First-principles data

We ran r2SCAN on HgRb₂F₄ [#139] (pressure: 2 GPa) and found that its lattice constant a is 4.510 Å, its lattice constant c is 13.62 Å, its density is 5.363 g/cm³ and its mean distance to the nearest neighbour is 2.363 Å. In experiments on HgRb2F4 (I4/mmm) at ambient pressure, a = 4.556 Å (single crystal, single-crystal diffraction).

When Nb₆ZrN₇ [#166] is calculated with PET-OMat-S (machine-learned potential), the bulk modulus is 262 GPa.